First-principles data

hybrid DFT (HSE06) gives the cesium silver strontium bromide Cs2Ag2SrBr6 [C2/m] a calculated direct band gap of 3.97 eV and a calculated Eg (with SOC) of 3.79 eV.
hybrid DFT (HSE06) gives Ag3RuCl8 [R-3m] a calculated direct band gap of 0.16 eV.
hybrid DFT (HSE06) predicts that KAtF2 [R-3m] has a calculated direct band gap of 2.36 eV, a calculated Eg (with SOC) of 1.71 eV and a calculated minimum vertical band gap in the presence of SOC of 1.74 eV.
In the lab, Cs2AgBiBr6 (Fm-3m) shows a band gap of 2.02 eV. In the lab, Cs2AgBiBr6 (Fm-3m) shows a smallest direct gap of 2.5 eV (film, optical absorption). GW (G₀W₀@r2SCAN) predicts that Cs2AgBiBr6 double perovskite has a calculated direct band gap of 3.82 eV, a quasiparticle weight at the valence band maximum of 0.77, a quasiparticle renormalization factor Z at the CBM of 0.79, a calculated Eg (with SOC) of 2.35 eV and a calculated minimum vertical band gap in the presence of SOC of 3.02 eV.
When Sb2Te2Se (alloy, R-3m) is measured, the band gap is 0.38 eV (4.2 K, infrared transmission) and the band gap is 0.42 eV (98 K, FTIR). GW (G₀W₀@r2SCAN) gives Sb2Te2Se [R3m] a calculated direct band gap of 0.65 eV, a quasiparticle weight at the valence band maximum of 0.76, a quasiparticle renormalization factor Z at the CBM of 0.76, a calculated Eg (with SOC) of 0.26 eV and a calculated minimum vertical band gap in the presence of SOC of 0.26 eV.
hybrid DFT (HSE06) predicts that the francium bismuth fluoride FrBiF6 [R-3] has a calculated direct band gap of 5.40 eV, a calculated Eg (with SOC) of 4.59 eV and a calculated minimum vertical band gap in the presence of SOC of 4.64 eV.
DFT (r2SCAN) predicts that the potassium tin oxide KSnO2 [P-1] has a calculated direct band gap of 3.23 eV and a calculated Eg (with SOC) of 2.99 eV.
hybrid DFT (HSE06) gives the potassium magnesium thorium telluride K2MgThTe4 [P2/m] a calculated direct band gap of 1.81 eV, a calculated Eg (with SOC) of 1.60 eV and a calculated minimum vertical band gap in the presence of SOC of 1.60 eV.
hybrid DFT (HSE06) gives Y5As2O10Cl [C2/m] a calculated direct band gap of 4.48 eV and a calculated Eg (with SOC) of 4.33 eV.
In experiments on CdI2 (P63mc), the smallest direct gap is 3.8 eV (at an unstated temperature, by optical reflectivity, on a single crystal). In experiments on CdI2 (hexagonal), the band gap is 3.47 eV. hybrid DFT (HSE06) predicts that 6H-CdI2 [P3m1] has a calculated direct band gap of 3.41 eV, a calculated Eg (with SOC) of 2.87 eV and a calculated minimum vertical band gap in the presence of SOC of 3.16 eV.
hybrid DFT (HSE06) predicts that Ca3GaAs3 [Pnma] has a calculated direct band gap of 1.03 eV and a calculated Eg (with SOC) of 0.97 eV.
r2SCAN+U gives the lanthanum neptunium oxide LaNp4O12 [P-1] a calculated direct band gap of 1.77 eV and a calculated Eg (with SOC) of 1.41 eV.